1. Li2ZnSi (F-43m): vdW-DF-cx mean atomic volume 14 Å^3/atom [experimental value: Li2ZnSi (P-3m1): volume 16.06 Å³/atom (diffraction)]
2. C3H5AuFN (P21/m): rVV10 mean atomic volume 11 Å^3/atom
3. Ge4SnSTe4 (R-3m), at p = 0.5 GPa: BEEF-vdW mean atomic volume 27 Å^3/atom
4. CuGe2P3 (Imm2): PET-OMAD-S (machine-learned potential) mean atomic volume 19 Å^3/atom